tetragonal Au₃BiCaF₂ (P4mm, tetragonal) | r²SCAN | formation energy -1.60 eV atom⁻¹
triclinic CoGeMoSe₆ (P1, triclinic) | r2SCAN+rVV10 | formation energy -0.43 eV atom⁻¹
monoclinic SSe₂ (C2, monoclinic) | r2SCAN+rVV10 | D_calc 4.04 g/cm³ | energy above the lowest-energy combination of other phases 35 meV/atom | E_coh 2.79 eV atom⁻¹
monoclinic Mn₂O₆SiSn (Pm, monoclinic) | r2SCAN+U+rVV10 | formation energy -2.31 eV atom⁻¹
monoclinic Al₃CdSb₅ (P2₁, monoclinic) | r2SCAN+rVV10 | mean atomic volume 31.2 Å3/atom
monoclinic Fe₄O₉W₂ (C2/c, monoclinic) | r2SCAN+U | mean atomic volume 11.3 Å3/atom
monoclinic BiCl₅Sn (P2₁/c, monoclinic) | r2SCAN+rVV10 | computed lowest direct bandgap 3.01 eV
FeNi2Al3 (P-3m1) | r²SCAN | maximum local magnetic moment 1.56 μB | J_s 0.00 T | magnitude of the spin polarisation of the Fermi-level density of states 0.00 % | energy gain of the FM state over the most stable alternative spin configuration -14 meV per magnetic atom
cubic Au₄Ga₇Zn (P4̄3m, cubic) | r²SCAN | mean atomic volume 18.9 Å3/atom
monoclinic Cr₆Pt (C2/m, monoclinic) | r²SCAN | maximum local magnetic moment 3.10 μB | J_s 0.00 T | magnitude of the spin polarisation of the Fermi-level density of states 0.00 %
HfRuTaO7 (P21/c) | r2SCAN+rVV10 | D_calc 8.43 g/cm³ | energy above the lowest-energy combination of other phases 30 meV/atom | E_coh 6.77 eV atom⁻¹
SrRu2O4 (P4/mmm) | r²SCAN | mean atomic volume 13.6 Å3/atom
L21 Co₂GaV | r²SCAN | formation energy -0.32 eV atom⁻¹ [measured: formation enthalpy = -113 kJ/mol (at 298 K, by direct synthesis calorimetry)]
rhombohedral potassium ferrite (101̄1) surface (R3, rhombohedral) | r²SCAN (remark: may be polar) | E_surf 0.62 J/m²
cubic strontium iodide (Fm3̄m, cubic) | r²SCAN | D_calc 4.36 g/cm³ | energy above the lowest-energy combination of other phases 54 meV/atom | E_coh 3.34 eV atom⁻¹ [measured: SrI2 (Pbca): density = 4.55 g/cm³, cohesive energy = 3.23 eV per atom (heats of formation)]
tetragonal BaN₂Sn (P4/nmm, tetragonal) | the learned potential PET-MAD, at its own relaxed structure and not DFT's | volume V after geometry optimisation with a machine-learned force field 17.74 Å3/atom | formation energy from a machine learning potential at its own optimized geometries -0.402 eV atom⁻¹ | energy relative to competing phases from a machine-learning potential at its own optimized geometries 123 meV/atom